DFT results

According to r²SCAN, the triclinic Mn2Fe3Cr(PO4)6(-111) surface (No. 1) (remark: may be polar) has a surface formation energy of 1.08 J/m².

At the r²SCAN level, hexagonal zirconium monophosphide shows a shear modulus μ of 86 GPa and a Young modulus of 214 GPa.

At the r²SCAN level, PbSb2O6-type calcium metaantimonate shows a shear modulus μ of 57 GPa and a Young modulus of 147 GPa.

According to r2SCAN+rVV10, monoclinic Zn2(BO3)(OH) (No. 4) has a formation energy from the elements of -1.85 eV per atom. As measured, Zn2(BO3)(OH) (P21) has a formation enthalpy of -3030 kJ/mol for Zn4B2H2O8 (powder, solution calorimetry in hydrochloric acid).

According to PBEsol+DMFT at 600 K, paramagnetic, monoclinic bismuth nickelate (BiNiO3) (No. 14) has an equal-time local moment from DMFT of 1.769 μ_B, a DMFT persistent local moment of 1.64 μ_B and a band gap of the paramagnetic state from DMFT of 0.6 eV. When BiNiO3 (triclinic distorted perovskite, P-1) is measured, the band gap is 1.1 eV (powder, soft X-ray emission and absorption).

At the PBEsol+DMFT at 600 K with a fixed double counting level, MnRuAl2 (P4/mmm) shows a magnetic-ion contribution to the states at the poorer edge of the DMFT gap (0 if there is no gap or a wide band sets it) of 0.00 % and an average long-lived magnetic moment of the Mn atoms from DMFT of 2.58 μ_B.

At the diffusion Monte Carlo on cohesion (with LDA's fixed nodes) level, tetragonal BaAl2Te4 (No. 125) shows a cohesive energy E_coh from diffusion quantum Monte Carlo of 3.83 eV per atom.

According to r²SCAN, tetragonal chromium monoboride has a shear modulus μ of 243.1 GPa and a Young modulus of 562 GPa.

According to r²SCAN, monoclinic K2NaAlO3 (No. 12) has a shear modulus μ of 15 GPa and a Young modulus of 40 GPa.

According to diffusion Monte Carlo on cohesion (with LDA's fixed nodes), hexagonal NaSrAs (No. 189) has a cohesive energy E_coh from diffusion quantum Monte Carlo of 2.91 eV per atom.

According to r2SCAN+rVV10, stibioclaudetite (SbAsO3) (P21/c) has a shear modulus μ of 19 GPa and a Young modulus of 45 GPa.

According to r²SCAN, the orthorhombic Ti5ON4(010) surface (No. 71) has a surface formation energy of 1.39 J/m².

According to HSE, monoclinic EuSnI4 (No. 4) has a computed bandgap of 2.74 eV.

According to DD-RSH-CAM with spin-orbit coupling, monoclinic ZrMoO5 (No. 15) has a computed smallest vertical gap relative to the band gap E_g, both from DD-RSH-CAM of 0.03 eV.

According to r2SCAN+rVV10, hexagonal CsDyO2 (No. 194) (remark: 4f moments left out) has a total magnetic moment per atom of 0.00 Bohr magnetons per atom.

At the r2SCAN+rVV10 level, P2Se3 (C2/m) shows a cell volume per atom of 22.8 Å³/atom.

At the HSE level, AgPtO2 (P2/m) shows a computed lowest direct bandgap of 2.10 eV.

According to r2SCAN+U, tetragonal CaMn2F6 (No. 136) has a shear modulus μ of 27 GPa and a Young modulus of 75 GPa.

According to r²SCAN, trigonal Li2TiN2 (No. 164) has a cell volume per atom of 8.7 Å³/atom.

According to r²SCAN, cubic Mn6FeGaN2 (No. 225) has a B_0 of 136 GPa.

At the HSE06+D3 level, monoclinic AgCuCdSiS4 (No. 7) shows a computed lowest direct bandgap of 2.38 eV, a computed band gap including spin-orbit coupling of 2.37 eV, a density ρ of 4.57 g/cm^3 and a formation energy with respect to competing phases of 4 meV/atom.

At the r²SCAN level, the monoclinic Bi6Zn2Ru8O27(201) surface (No. 5) shows a surface formation energy of 1.05 J/m².

According to r²SCAN, the (10-11) surface of MnGe (P63/mmc) has a vacuum work function of 4.18 eV.

According to r²SCAN, rhombohedral Ca2AsI (No. 166) has a B_0 of 34 GPa.